[r²SCAN] hexagonal Li2Fe3TeO8 (space group P63mc): maximum site-projected spin moment = 4.032 Bohr magnetons
[r²SCAN] Nb5C2N3 (space group R-3m) (remark: doubtful: it includes the strain energy of another functional's geometry): formation energy = -0.97 eV/atom
[r²SCAN] In (space group Im-3m): near-Fermi-level density of states (DOS, window half-width ≈ 0.2 eV) = 0.460 states/eV per atom, mean magnitude of the group velocity on the Fermi surface = 15.43 10⁵ m/s, elastic stiffness constant C11 = 36.25 GPa, elastic stiffness constant C12 = 42.64 GPa, elastic stiffness constant C44 = 5.82 GPa
[SevenNet-0 (machine-learned potential)] double perovskite Ba2NiMoO6 (space group Fm-3m), external pressure of 4 GPa: volume per atom = 13.2 A^3/atom [experiment: Ba2NiMoO6 (Fm-3m) at ambient pressure: volume 13.03 Å³/atom (diffraction)]
[PBE0@PBE] orthorhombic MgZn2O3 (space group Cmc21), Cmc21 ordered phase, 44% dissimilar pairs: calculated direct band gap = 3.922 eV [experiment: MgZn2O3 (alloy, P63mc): band gap 3.99 eV (film, optical transmission)]
[SevenNet-0 (machine-learned potential)] monoclinic Fe2Co3Ni (space group Cm) (remark: without LO-TO splitting): highest optical phonon frequency at Γ = 255 cm⁻¹
[GGA-PBEsol] tetragonal Y2PCl3 (space group P4/mmm), +1.5% biaxial strain in (100), no Poisson relaxation: strain energy = 5.642 meV atom⁻¹, mean in-plane stress σ∥ (positive = tensile) = 2.339 GPa
[GGA-PBE] orthorhombic WMoN2 (space group Pmm2): near-Fermi-level density of states (DOS, window half-width ≈ 0.2 eV) = 0.533 states/eV per atom, mean magnitude of the group velocity on the Fermi surface = 5.353 10⁵ m/s